Computed values

DFT-HSE06 run on TlPuF4 (P4/mmm) finished: calculated energy gap = 2.7 eV
DFT-r2SCAN run on MgRh2IrO6 (R3) finished: calculated energy gap = 0.5 eV
DFT-HSE06 run on Y3AsP2 (I4/mmm) finished: calculated energy gap = 0.0 eV
DFT-HSE06 run on Mg3As2 (Ia-3) finished: calculated energy gap = 2.0 eV [measured: band gap = 2.6 eV (cubic)]
DFT-HSE06 run on ordered AgSn0.5Si0.5S2 (Pmn21) finished: calculated energy gap = 2.4 eV
DFT-HSE06 run on K2LiScCl6 (P21/c) finished: calculated energy gap = 5.5 eV
DFT-r2SCAN run on Ra2PdO3 (Immm) finished: calculated energy gap = 0.1 eV
DFT-HSE06 run on RbTb2CuS4 (Cmcm) (remark: 4f levels left out) finished: calculated energy gap = 1.9 eV
DFT-HSE06 run on FrTlS4 (P1) finished: calculated energy gap = 2.1 eV
r2SCAN+rVV10 run on RbHgPaCl6 (P-31c) finished: calculated energy gap = 1.0 eV
r2SCAN+rVV10 run on Ta2Se8I (I422) finished: calculated energy gap = 0.0 eV [measured: optical gap = 0.25 eV (charge density wave state, full gap 2Delta, optical conductivity)]
GW (G0W0 from r2SCAN) run on Ca2HoTaO6 (P21/c) (remark: 4f levels left out) finished: calculated energy gap = 6.4 eV
DFT-HSE06 run on LiMnFeO4 (Imma) finished: calculated energy gap = 2.3 eV
DFT-HSE06 run on CdZn4S5 (P3m1) finished: calculated energy gap = 2.6 eV [measured: CdZn4S5 (alloy, F-43m): band gap = 3.25 eV (film, 190 nm, optical absorption)]
DFT-HSE06 run on LiBaNpN3 (Cmcm) finished: calculated energy gap = 2.4 eV
DFT-HSE06 run on RaTiF6 (R-3m) finished: calculated energy gap = 6.8 eV